First-principles data

Formula  Space group  System  Theory  Remark  Result  experimental value
orthorhombic BaSrZr$_2$O$_6$  Pmm2, orthorhombic  -  PBEsol  doubtful  orientationally averaged effective hole mass (harmonic average) 1.275 m_e  -
Mn6IrPt  P-6m2  +1.5% biaxial strain in the (0001) plane  LDA  doubtful: it includes the strain energy of another functional's geometry  strain energy per atom 31.37 meV/atom  -
Ge2N2O  Cmc21  -1.5% uniaxial strain along [001], other dimensions held  LDA+SOC  -  orientationally averaged effective hole mass (harmonic average) 1.899 m_e  -
orthorhombic TaNbSb$_2$  Imm2, orthorhombic  -  PET-MAD-S 1.6 (machine-learned potential)  -  compression modulus 119 GPa  -
orthorhombic InAgO  Cmme, orthorhombic  -  PBE  -  volume per atom 20.7 Å³ per atom  -
monoclinic Pb$_3$Zr$_2$TiO$_9$  Pm, monoclinic  -  r2SCAN  -  formation energy per atom -2.69 eV per atom  -
InGaAlP3  P3m1  -  PBEsol  -  calculated minimum direct band gap 0.733 eV  -
monoclinic YScGa$_4$N$_6$  Cm, monoclinic  -1.2% biaxial strain in the (001) plane  PBE+SOC  -  calculated VBM–CBM gap 2.72 eV  -
tungsten (W)  -  -1.5% biaxial strain in the (110) plane  EAM (force field)  -  strain energy per atom 13.82 meV/atom; mean in-plane stress (negative in compression) -11.07 GPa  -
CuPt-ordered In2PAs  R3m  -1% biaxial strain in the (0001) plane  GFN1-xTB (tight binding)  -  strain energy per atom 1.725 meV/atom; mean in-plane stress (negative in compression) -1.007 GPa  -
tetragonal Pb$_3$Ti$_2$SnO$_9$  P4mm, tetragonal  -1.5% biaxial strain in the (001) plane  HSE06  -  calculated VBM–CBM gap 2.90 eV  -
MnV2O4  Fd-3m  -  PBEsol  not the ground state  near-Fermi-level density of states (DOS, window half-width ≈ 0.4 eV) 0.797 states/eV per atom; spin polarisation in the vicinity of the Fermi level 68.71 %; highest spin magnetic moment among all atomic sites 4.264 μ_B  ordered moment = 4.2 μB (for Mn, roughly, at 5 K, by neutron diffraction, on a powder)
hexagonal CoAg  P$\bar{6}$m2, hexagonal  -1% uniaxial strain along [11-20]  EAM (force field)  -  strain energy per atom 0.654 meV/atom; uniaxial stress (+ tensile, − compressive) -1.483 GPa  -
hexagonal MoFeB  P$\bar{6}$2m, hexagonal  -  revPBE  -  near-Fermi-level density of states (DOS, window half-width ≈ 0.2 eV) 0.479 states/eV per atom; spin polarisation in the vicinity of the Fermi level 15.86 %; highest spin magnetic moment among all atomic sites 1.159 μ_B  -
LaTiTaNbO8  P2, #3  -  PBEsol  -  calculated VBM–CBM gap 0.00 eV  -
wurtzite CdS  P63mc  -0.8% biaxial strain in the (0001) plane  PBE  -  unit cell dimension a 4.167 Å; c-axis length 6.883 Å; theoretical density 4.636 g/cc; mean NN distance 2.559 Å; shortest Cd–neighbor distance in the first coordination shell 2.559 Å; longest Cd bond length in the first coordination shell 2.569 Å  unstrained CdS (greenockite, hexagonal, P63mc): density = 4.82 g/cm³; unstrained CdS (wurtzite, P63mc): a = 4.14, c = 6.72 Å (298 K)